ordered W0.5Mo0.5S1.5Se0.5, 2D sheet, -1.6% uniaxial strain in its plane, at right angles to a shortest lattice vector by PBEsol => computed smallest direct gap 1.839 eV
ordered W0.5Mo0.5O3 in Cmm2, -3% uniaxial strain along [001] by PBEsol => computed smallest direct gap 1.327 eV
ordered Ga1.5Al0.5O3 in R3, +2% biaxial strain in the (0001) plane, other dimensions held by SCAN => computed smallest direct gap 3.309 eV; vs experiment: Ga1.5Al0.5O3 (alloy, monoclinic beta, C2/m): band gap = 5.15 eV (film, XPS energy loss onset)
Bi1 Sb5 Se9, 2D sheet, +1.6% uniaxial strain in its plane, at right angles to a shortest lattice vector by WC => computed smallest direct gap 0.793 eV
ZrSiO4 (zirconium orthosilicate) in F-43m by LDA => computed smallest direct gap 4.881 eV
wurtzite beryllium telluride, +0.75% uniaxial strain along [11-20] by SCAN => computed smallest direct gap 3.040 eV; vs experiment: unstrained BeTe (F-43m): smallest direct gap = 4.1 eV (298 K)
Al2 As3 Ga1 in Imm2 by HSE06 => computed smallest direct gap 2.265 eV
Cd2SSe in R-3m by r2SCAN => computed smallest direct gap 0.324 eV
Ba2LaNbO6 in C2/m, -1% biaxial strain in the (100) plane by PBE => computed smallest direct gap 3.262 eV
PbSnO3 (lead metastannate) in Pm-3m, on the lattice of BaSnO3 by HSE06@PBE => computed smallest direct gap 3.136 eV; vs experiment: unstrained PbSnO3 (Fd-3m): band gap = 2.8 eV (powder, UV-vis diffuse reflectance)
Ge1 O6 Si2 in C2, +2.4% biaxial strain in the (001) plane, other dimensions held by HSE06 => computed smallest direct gap 6.845 eV
Ta2O5 (tantalum(V) oxide) in Pmm2 by PBE0@PBE => computed smallest direct gap 5.106 eV; vs experiment: Ta2O5 (Amm2): band gap = 4.0 eV (powder, diffuse reflectance)
H4 K4 Ni1 Pt1 in P4/mmm by AM05 (remark: doubtful: the gap is so narrow that the bands may be crossed or inverted) => computed smallest direct gap 0.104 eV
Bi1 Ge1 Sb1 Te4 in R-3m, at 4 GPa by r²SCANh => computed smallest direct gap 0.381 eV; vs experiment: Bi1 Ge1 Sb1 Te4 (trigonal, R-3m) at ambient pressure: band gap = 0.2 eV
SiCO4 in Cmmm, at 4 GPa by HSE06@PBE => computed smallest direct gap 4.276 eV
CsLiMoO4 in F-43m by r²SCAN0 => computed smallest direct gap 7.150 eV; vs experiment: optical gap = 4.2 eV (single crystal, optical absorption edge)
ordered PbZr0.5Hf0.5O3 in P4/mmm by WC => computed smallest direct gap 2.244 eV
Al1 Ga1 O3 in R3c, +0.5% uniaxial strain along [0001] by PBEsol => computed smallest direct gap 3.948 eV; vs experiment: Al1 Ga1 O3 (alloy, R-3c): band gap = 6.45 eV (film, XPS energy-loss onset)
Br1 Cl1 In1 K1 in P4mm by HSE06 => computed smallest direct gap 3.713 eV
ordered KTa0.5Nb0.5O3 in P4/mmm by RPBE => computed smallest direct gap 1.845 eV
Ca1 K1 O6 Ta1 Zr1 in F-43m by AM05 => computed smallest direct gap 2.612 eV
O5 Sn2 Zn3 in Imm2 by HSE06 => computed smallest direct gap 3.004 eV
Al1 Bi1 La1 O6 Sc1 in Pm by optB86b-vdW => computed smallest direct gap 2.078 eV
ordered CdS0.75Se0.25 in P3m1 by WC+SOC => computed smallest direct gap 0.476 eV
Al1 As4 B3 in Imm2 by r2SCAN => computed smallest direct gap 0.983 eV
HfTiPt2S8 in C2/m, on the lattice of HfTiSn2S8 by r2SCAN => computed smallest direct gap 0.846 eV
Ga2AlAs3 in P3m1 by HSE06@PBE => computed smallest direct gap 1.267 eV
H2 O6 Te1 Zr1 in R-3 by GW (G₀W₀@PBE) => computed smallest direct gap 5.089 eV
GaAl2N3 in P3m1, -0.75% biaxial strain in the (10-10) plane by HSE06@PBE => computed smallest direct gap 4.404 eV; vs experiment: GaAl2N3 (alloy, P63mc): band gap = 4.87 eV (film, optical transmittance and reflectance)
ordered In0.5Ga0.5Se0.5Te0.5 in Ima2, +0.75% biaxial strain in the (001) plane by r2SCAN (remark: doubtful: the gap is so narrow that the bands may be crossed or inverted) => computed smallest direct gap 0.036 eV
Ca2 Co1 O7 Si2 in P-42_1m, spins alternating (100) planes by LDA => computed smallest direct gap 0.764 eV
rhombohedral germanium monotelluride, at 3 GPa by PBEsol => computed smallest direct gap 0.277 eV